With DD-r2SCANH, we obtain for NaIrSe$_{2}$ in R$\bar{3}$m, #166 a calculated direct band gap of 1.669 eV.
Calculations on Al$_{2}$NP in Pmc2$_{1}$, #26 (at p = 12 GPa) with DFT-LDA yield a calculated direct band gap of 0.751 eV.
With PBE0, we obtain for cubic CdSe in F$\bar{4}$3m, #216 a calculated direct band gap of 1.887 eV. Measurements on it find a band gap of 1.7 eV (zincblende, 300 K).
With PBEsol+U, we obtain for Sn$_{3}$MgSe$_{2}$Te$_{2}$ in R3m, #160 (using the Pb$_{3}$MgSe$_{2}$Te$_{2}$ cell parameters) (remark: doubtful: the gap is so narrow that the bands may be crossed or inverted) a calculated direct band gap of 0.272 eV.
With GW (G0W0@HSE06), we obtain for Al1 Cl6 Na1 Rb2 in Fm-3m a calculated direct band gap of 7.599 eV and a 50th-percentile optical transition energy of 13.64 eV.
Calculations on KPH$_{2}$ in Imm2, #44 with evGW0@r2SCAN yield a calculated direct band gap of 4.502 eV.
With HSE06 hybrid DFT, we obtain for AgScO$_{2}$ in P6$_{3}$/mmc, #194 a calculated direct band gap of 4.272 eV.
Calculations on Cs$_{4}$Sn$_{3}$PbSb$_{4}$ in P3m1, #156 (biaxially strained by -0.8% in the (10$\bar{1}$0) plane) with HSE06 hybrid DFT yield a calculated direct band gap of 0.632 eV, an E$_{strained}$ − E$_{unstrained}$ of 0.619 meV/atom and an avg. in-plane stress (+ = tension) of -0.297 GPa.
Calculations on MgGeN$_{2}$ in R3m, #160 with HSE06 hybrid DFT yield a calculated direct band gap of 1.467 eV. Experiment gives MgGeN2 (Pna21) a band gap of 4.28 eV (film, optical transmittance).
Calculations on PbZn$_{4}$SSe$_{4}$ in R3m, #160 (using the CdZn$_{4}$SSe$_{4}$ cell parameters) with DFT-LDA yield a calculated direct band gap of 1.139 eV.
With HISS, we obtain for In$_{4}$GaSb$_{5}$ in Imm2, #44 a calculated direct band gap of 0.576 eV. In the lab, Ga0.2In0.8Sb (alloy, F-43m) shows a band gap of 0.23 eV (polycrystal, 300 K, electrical and optical).
Calculations on Ga$_{7}$As$_{3}$Sb$_{4}$ in R3m, #160 with r2SCAN0+SOC yield a calculated direct band gap of 0.574 eV.